{"formula": "2H-SnS2", "sg": "P-3m1, trigonal", "xc": "DFT (LDA)", "lowest q = 0 optical phonon frequency ν_opt (minus sign if imaginary) [cm-1]": 204.7}
{"formula": "Cs2ZrBr3I3", "sg": "R3m", "case": "+3% biaxial strain in the (0001) plane", "xc": "MACE-MPA-0 (machine-learned potential)", "volume [Å³ per atom]": 46.4}
{"formula": "Na2MoO4", "sg": "Fd-3m", "xc": "DFT-PBEsol", "remark": "without LO-TO splitting", "highest-frequency Γ mode without LO–TO splitting [cm-1]": 891, "measured": "highest zone-centre phonon 888 cm⁻¹ (cubic spinel, powder, 300 K, Raman spectroscopy)"}
{"formula": "LaCuOS", "sg": "P4/nmm", "case": "+1.5% uniaxial strain along [110]", "xc": "PET-MAD-S 1.6 (machine-learned potential)", "energy difference ΔE with respect to the unstrained lattice [meV/atom]": 1.336, "uniaxial normal stress (compression negative) [GPa]": 1.681}
{"formula": "RuWO5", "sg": "I4mm, tetragonal", "xc": "PW91", "calculated VBM–CBM gap [eV]": 0.00}
{"formula": "Pd3AlPb2Br2", "sg": "Imm2", "xc": "rev-vdW-DF2", "density of states N(E) averaged over approximately E_F ± 0.2 eV [states/eV per atom]": 0.351}
{"formula": "Pb3ZnS4", "sg": "R-3m, rhombohedral", "case": "at 1 GPa", "xc": "PBE+D3", "volume [Å³ per atom]": 23.3}
{"formula": "HfSeTe", "case": "2D sheet", "xc": "optB88-vdW", "remark": "doubtful", "electron affinity χ [eV]": 4.40}
{"formula": "MgCdSn2O6", "sg": "R3", "case": "+2% biaxial strain in the (0001) plane, other dimensions held", "xc": "HSE06@PBE", "calculated smallest valence-to-conduction band gap at the same k-point [eV]": 3.159}
{"formula": "WRu2Al", "sg": "Fm-3m", "xc": "DFT-PBE", "density [g/cm³]": 11.92, "mean nearest-neighbor separation [angstrom]": 2.653, "a-axis length [angstrom]": 6.128, "mean distance between the tungsten site and the 8 closest atoms [angstrom]": 2.653}
{"formula": "Mn2Sb", "sg": "P4/nmm, tetragonal", "xc": "DFT-PBE", "remark": "not the ground state", "magnetic moment [Bohr magnetons per atom]": 1.67, "measured": "saturation moment per atom 0.627 μB (tetragonal)"}
{"formula": "RbLiSe", "sg": "F-43m, cubic", "xc": "PBE+D3(BJ)", "remark": "doubtful: it includes the strain energy of another functional's geometry", "formation energy [eV/atom]": -0.86}
{"formula": "HfZrTaO6", "sg": "P3m1, trigonal", "xc": "MACE-MPA-0 (machine-learned potential)", "volume [Å³ per atom]": 10.9}
{"formula": "Ca2Cr2O5", "sg": "Pbam, orthorhombic", "case": "+1% biaxial strain in the (001) plane", "xc": "DFT (r2SCAN)", "remark": "not the ground state", "a-axis length [angstrom]": 5.402, "cell length b [angstrom]": 10.13, "lattice parameter c [angstrom]": 3.875, "density [g/cm³]": 4.136, "mean nearest-neighbor separation [angstrom]": 2.010, "distance from oxygen to the closest atom in its first coordination shell [angstrom]": 1.872}
{"formula": "AgZn2InSe4", "sg": "I-42m, tetragonal", "xc": "SevenNet-0 (machine-learned potential)", "lowest q = 0 optical phonon frequency ν_opt (minus sign if imaginary) [cm-1]": 41.10}
{"formula": "α-Pt2Si", "xc": "DFT (r2SCAN)", "formation energy [eV/atom]": -0.77, "measured": "formation enthalpy -213.4 kJ/mol"}
{"formula": "SiGe", "sg": "R-3m, rhombohedral", "case": "+2% biaxial strain in the (0001) plane", "xc": "DFT-PBE", "lattice strain Δd/d_0 of the (0001) planes [%]": -0.707}
{"formula": "W2MoSi6", "sg": "C222, orthorhombic", "case": "+1.5% biaxial strain in the (100) plane", "xc": "DFT-PBEsol", "d_max from Mo to its first coordination shell [angstrom]": 2.714, "lattice strain Δd/d_0 of the (100) planes [%]": -0.721}
{"formula": "Ir3AgCu4Al8", "sg": "Cm, monoclinic", "case": "-0.5% biaxial strain in the (100) plane", "xc": "PET-OMAD-S (machine-learned potential)", "volume [Å³ per atom]": 14.6}
{"formula": "CoFe", "sg": "R-3m, rhombohedral", "xc": "MACE-MPA-0 (machine-learned potential)", "E − E(Pmm2) [meV/atom]": 61.54}
{"formula": "LiPt7", "sg": "Fm-3m, cubic", "case": "+0.8% uniaxial strain along [110]", "xc": "DFT (r2SCAN)", "density of states N(E) averaged over approximately E_F ± 0.2 eV [states/eV per atom]": 1.071, "energy difference ΔE with respect to the unstrained lattice [meV/atom]": 0.657, "uniaxial normal stress (compression negative) [GPa]": 1.788}
{"formula": "YAl5N6", "sg": "P-3m1", "xc": "DFT-PBEsol", "remark": "doubtful: the gap is so narrow that the bands may be inverted", "electron effective mass [m₀]": 0.52}
{"formula": "PtPd2NiSi4", "sg": "Pm, monoclinic", "xc": "SevenNet-l3i5 (machine-learned potential)", "formation energy [eV/atom]": -0.55}
{"formula": "α-Li3N", "case": "+1% biaxial strain in the (0001) plane", "xc": "DFT (r2SCAN)", "volume [Å³ per atom]": 11.1, "measured": "unstrained Li3N (P6/mmm): volume 11.36 Å³/atom (diffraction)"}